PBEsol predicts that zinc-blende GaN (F-43m) has a v_L (polycrystal) of 7.344 km s⁻¹, a shear sound speed (polycrystalline) of 4.170 km s⁻¹ and a Debye temperature from elastic constants of 614.0 K. In experiments on GaN (P63mc), the longitudinal speed of sound is 7.799 km/s (single crystal, average of measured single-crystal elastic constants) and the transverse speed of sound is 4.444 km/s (single crystal, average of measured single-crystal elastic constants). In experiments on GaN (wurtzite, P63mc), the Debye temperature is 600 K.
r2SCAN gives LuGdO₄ (Cm) an enthalpy of formation of -3.20 eV per atom.
HSE06 gives BaSrAsBr (R3m) a volume of 36.4 Å^3/atom.
r2SCAN predicts that In₃PTe₂ (I4/mmm) (remark: doubtful: it relaxed to a cell whose proportions differ from the given one's by over 8%) has a volume of 27.8 Å^3/atom.